We ran DFT (LDA) on pyrite-type magnesium ditelluride ((111)-plane biaxial strain: +1.5%) and found that its effective mass of electrons is 0.41 m₀.
We ran DFT-PBEsol on monoclinic SnMo2TiSe8 in No. 12 and found that its mean atomic volume is 22.3 Å3/atom.
We ran DFT-r2SCAN on ε-HFeO2 in No. 31 and found that its calculated electronic band gap is 0.61 eV.
We ran DFT-PBE on rhombohedral TiMg2SiO6 in No. 146 (at p = 6 GPa) and found that its volume change is -3.204 %.
When rhombohedral GaInSe2Te in No. 160 is calculated with MACE-MPA-0 (machine-learned potential) (remark: doubtful: it includes the strain energy of another functional's geometry), the heat of formation is -0.36 eV/atom.
We ran DFT-PBEsol on tetragonal hafnium germanate in No. 113 and found that its effective mass of electrons is 0.42 m₀.
We ran GFN1-xTB (tight binding) on Sn5Ge2Si3 in R3m (+3% uniaxial strain along [0001]) and found that its mean atomic volume is 28.1 Å3/atom.
We ran PET-OMat-S (machine-learned potential) on rhombohedral Al8C4S3O in No. 160 ((0001)-plane biaxial strain: +0.5%) and found that its strain energy is 0.679 meV atom⁻¹ and its avg. in-plane stress (+ = tension) is 1.430 GPa.
When monoclinic GeSSe in No. 9 (-1% uniaxial strain parallel to [001]) is calculated with DFT-PBEsol, the mean atomic volume is 25.3 Å3/atom.
We ran DFT-PBE on ScZr3Si4 in Imm2 (+1% biaxial strain in the (001) plane) and found that its a-axis length is 3.839 Å, its cell parameter along the b axis is 7.576 Å, its c-axis length is 9.916 Å, its mass per unit volume is 4.962 g/cm^3, its nearest-neighbor distance averaged over all atoms is 2.610 Å and its shortest Sc nearest-neighbour distance is 2.737 Å.
When orthorhombic BiMnCaBr in No. 25 is calculated with DFT (LDA) (remark: not the ground state), the net magnetic moment μ is 1.23 μ_B/atom.
When tetragonal Hf2YKO6 in No. 123 is calculated with PBE0, the calculated Eg^dir is 5.756 eV.
We ran DFT-PBEsol on a 2D form of Bi3SbSe6 and found that its ionization potential (IP) is 5.77 eV.
When hexagonal GaNaSeTe in No. 187 is calculated with PBE+D3(BJ), the lowest ω_opt(Γ) (< 0 if imaginary) is -46.25 cm^-1.
We ran rev-vdW-DF2 on monoclinic ferrous chloride in No. 12 (remark: not the ground state) and found that its maximum atom-resolved spin moment is 3.442 μB. Experimentally, FeCl2 (hexagonal, R-3m) has an ordered moment of 4.4 μB (for Fe, neutron diffraction).
We ran PBE+D3(BJ) on hexagonal WTaSe4 in No. 187 and found that its D(E) averaged from about 0.2 eV below to about 0.2 eV above EF is 0.416 states/eV per atom.
We ran DFT-PBE on a 2D form of SnTiSe4 and found that its D(E) averaged from about 0.2 eV below to about 0.2 eV above EF is 0.218 states/eV per atom.
We ran DFT-PBE on CuO in P42/mmc (+2% uniaxial strain along [110]) and found that its mean atomic volume is 11.2 Å3/atom. Measurements on unstrained CuO (C2/c) find a volume of 10.11 Å³/atom (diffraction).
We ran DFT-PBEsol on hexagonal TaWTe4 in No. 187 ((0001)-plane biaxial strain: +1.5%) and found that its D(E) averaged from about 0.2 eV below to about 0.2 eV above EF is 0.510 states/eV per atom.
We ran DFT-PBEsol on hexagonal AlBaBO3F2 in No. 190 (+1.5% [0001] uniaxial strain, lateral dimensions fixed) (remark: doubtful) and found that its harmonic mean of the directional hole effective masses is 4.211 m₀.
When tetragonal molybdenum monoarsenide in No. 109 is calculated with SCAN (remark: doubtful: it includes the strain energy of another functional's geometry), the heat of formation is -0.23 eV/atom.
We ran PET-OMat-S (machine-learned potential) on monoclinic Al2Ga6N7P in No. 8 and found that its lowest ω_opt(Γ) (< 0 if imaginary) is 76.33 cm^-1.
We ran DFT-r2SCAN on hexagonal AlCrNbC in No. 186 and found that its D(E) averaged from about 0.2 eV below to about 0.2 eV above EF is 0.502 states/eV per atom.
We ran DFT-PBEsol on monoclinic antimony pentoxide in No. 14 ((100)-plane biaxial strain: -0.8%) (remark: doubtful: this method may have relaxed the cell to another structure than the given one) and found that its calculated electronic band gap is 0.47 eV. In experiments on Sb2O5 (phase not stated), the band gap is 3.0 eV (anodic passive film on the metal).